Simulation summary

Compound & Symmetry & Case & Method & Remark & Result & observed \\
\hline
RhAuO$_{2}$ & R$\bar{3}$m & - & DFT (r2SCAN) & - & volume 12.7 Å^3/atom & - \\
Zr$_{2}$HfN$_{4}$ & I$\bar{4}$2d & - & DFT (r2SCAN) & - & D$_{calc}$ 8.99 g cm⁻³; energy relative to the most stable decomposition products 72 meV per atom; atomization energy per atom 7.03 eV per atom & - \\
Bi2O3(SeO4) & P21 & - & DFT (r2SCAN) & - & formation energy from the elements -0.79 eV per atom & - \\
Na$_{6}$K$_{2}$RbSb$_{3}$(10$\bar{1}$1) slab & P$\bar{3}$m1 & - & DFT (r2SCAN) & - & surface energy σ 0.31 J m-2 & - \\
Cr$_{2}$Se$_{2}$S(021) slab & C2/c & - & r2SCAN+rVV10 & - & surface energy σ 1.11 J m-2 & - \\
ZrTi2Mn3 & R3m & double counting: fixed, bands: pbesol, kelvin: 600 & PBEsol+DMFT at 600 K with a fixed double counting, paramagnetic & - & band gap of the paramagnetic state from DMFT 0.0 eV; DFT+DMFT mass enhancement factor 2.22; DMFT Sommerfeld coefficient C$_{el}$/T per formula unit 43.8 mJ/(mol K²); maximum single-axis long-lived local moment of the paramagnetic phase from DMFT 1.24 Bohr magnetons; largest DMFT instantaneous local moment m$_{inst}$ along the spin quantisation axis 2.48 Bohr magnetons & - \\
MoTa$_{2}$N$_{5}$ & P321 & - & DFT (r2SCAN) & - & formation energy from the elements -0.77 eV per atom & - \\
Mn$_{2}$KP$_{2}$ & I4/mmm & - & DFT (r2SCAN) & - & D$_{calc}$ 3.36 g cm⁻³; energy relative to the most stable decomposition products -36 meV per atom; atomization energy per atom 3.49 eV per atom; DOS at the Fermi level 0.33 per eV per atom & - \\
antiperovskite Mn3CuN & Pm-3m & - & DFT (r2SCAN) & - & D$_{calc}$ 6.60 g cm⁻³; atomization energy per atom 4.00 eV per atom; DOS at the Fermi level 0.288 per eV per atom & - \\
SnCoO$_{4}$ & P2/m & - & r2SCAN+U+rVV10 & - & D$_{calc}$ 6.39 g cm⁻³; energy relative to the most stable decomposition products 106 meV per atom & - \\
ZnVZr & R3m & - & DFT (r2SCAN) & - & calculated VBM–CBM gap 0.00 eV & - \\
RbAgNiF6 & F-43m & (100) surface & r2SCAN+U & may be polar & surface energy σ 0.42 J m-2 & - \\
TiCa$_{2}$Se$_{4}$ & C2/m & - & DFT (r2SCAN) & - & volume 25.7 Å^3/atom & - \\
RuHfZnO$_{6}$ & P$\bar{1}$ & - & DFT (r2SCAN) & - & D$_{calc}$ 7.23 g cm⁻³; atomization energy per atom 5.43 eV per atom; DOS at the Fermi level 0.155 per eV per atom & - \\
Cr2OsO6 & P42/mnm & - & DFT (r2SCAN) & - & magnetic moment per atom 0.00 μB per atom & - \\
CoH & Fm-3m & - & DFT (r2SCAN) & - & maximum on-site magnetic moment 1.55 Bohr magnetons; μ$_{0M}$ 0.00 T; E(lowest non-FM order) − E(FM) -38 meV per magnetic atom & ordered moment 1.3 μB (powder, for Co) \\
RhFe$_{3}$NbHf & P4mm & - & DFT (r2SCAN) & - & volume 14.6 Å^3/atom & - \\
Sn$_{2}$WV & P$\bar{3}$m1 & - & DFT (r2SCAN) & - & volume 24.1 Å^3/atom & - \\
AlGaO$_{3}$ & R3m & - & DFT (r2SCAN) & - & magnetic moment per atom 0.00 μB per atom & - \\
NiFe2O4 & C2/m & - & hybrid DFT (HSE06) & - & magnetic moment per atom 0.00 μB per atom & NiFe2O4 (spinel, Fd-3m): saturation moment per atom 0.329 μB (low temperature) \\
K$_{2}$BC$_{3}$N$_{3}$ & Fdd2 & - & AFQMC on cohesion (against r2SCAN) & - & AFQMC correction to the cohesive energy -0.04 eV per atom & - \\
Pt$_{2}$NiCo$_{7}$ & P4/mmm & - & DFT (r2SCAN) & - & magnetic moment per atom 1.53 μB per atom & - \\
Rh$_{12}$CrMo$_{3}$ & P$\bar{6}$m2 & - & DFT (r2SCAN) & - & volume 13.9 Å^3/atom & - \\
La2ZnNiS6 & Pmc21 & - & r2SCAN+rVV10 & - & magnetic moment per atom 0.00 μB per atom & - \\